Fe₄HfP₂ (#136); r2SCAN; volume per atom 13 Å³ per atom
LiFeBr4 (I-4); r2SCAN+U+rVV10; volume per atom 30 Å³ per atom
LaThTaN4 (I4mm); r2SCAN; volume per atom 15 Å³ per atom
Pt₂Sr₁₃ (#2); r2SCAN; volume per atom 50 Å³ per atom
ThPoO (#129); r2SCAN+rVV10; volume per atom 25 Å³ per atom
IrCo₂Nb (#123); r2SCAN; volume per atom 13 Å³ per atom
BaCdC₂O₆ (#148); r2SCAN; volume per atom 14 Å³ per atom
AlLa₂P₃ (#15); r2SCAN; volume per atom 24 Å³ per atom
BaPtAg (P-6m2); r2SCAN; volume per atom 27 Å³ per atom
Ce2SI2 (R-3m); r2SCAN+rVV10; volume per atom 33 Å³ per atom
Ni5AlSe8 (F-43m); r2SCAN; volume per atom 19 Å³ per atom
LaPdAgAu (R3m); r2SCAN; volume per atom 22 Å³ per atom
Ir₂TaHfLa (#119); r2SCAN; volume per atom 22 Å³ per atom
ordered TlTe₀.₅Se₁.₅ (#15); r2SCAN+rVV10; volume per atom 30 Å³ per atom
PtCuSr₂O₆ (#14); r2SCAN; volume per atom 12 Å³ per atom
BaNi10P6 (Cmce); r2SCAN; volume per atom 13 Å³ per atom
Bi₅La₆Sb (#12); r2SCAN+rVV10; volume per atom 36 Å³ per atom
Ta2Ga2Al (C2/c); r2SCAN; volume per atom 16 Å³ per atom
Ag₂SmSi₂ (#139); r2SCAN; volume per atom 19 Å³ per atom; vs experiment: volume = 18.58 Å³/atom (diffraction)
Ruddlesden–Popper Cd₂K₃F₇; r2SCAN; volume per atom 18 Å³ per atom
BaPbMgTe3 (P21/m); r2SCAN+rVV10; volume per atom 37 Å³ per atom
OsReV₆ (#123); r2SCAN; volume per atom 13 Å³ per atom
Mg2TiAl5 (I4/mmm); r2SCAN; volume per atom 17 Å³ per atom
Au₂Pd₂Ta (#12); r2SCAN; volume per atom 16 Å³ per atom
In₂PdIr (#123); r2SCAN; volume per atom 17 Å³ per atom
HfCs₄Se₄ (#121); r2SCAN+rVV10; volume per atom 42 Å³ per atom
alpha-HfSb₂; r2SCAN; volume per atom 24 Å³ per atom; vs experiment: volume = 24.00 Å³/atom (diffraction)
Na2PuBr5 (Cmcm); r2SCAN+U; volume per atom 37 Å³ per atom
Ga₂Ni₃Tb (#191); r2SCAN; volume per atom 15 Å³ per atom
Nb₃Ti₂Hf (#2); r2SCAN; volume per atom 18 Å³ per atom
Cs2VIBr5 (I4mm); r2SCAN+U+rVV10; volume per atom 34 Å³ per atom
La₅PTe₄ (#139); r2SCAN+rVV10; volume per atom 32 Å³ per atom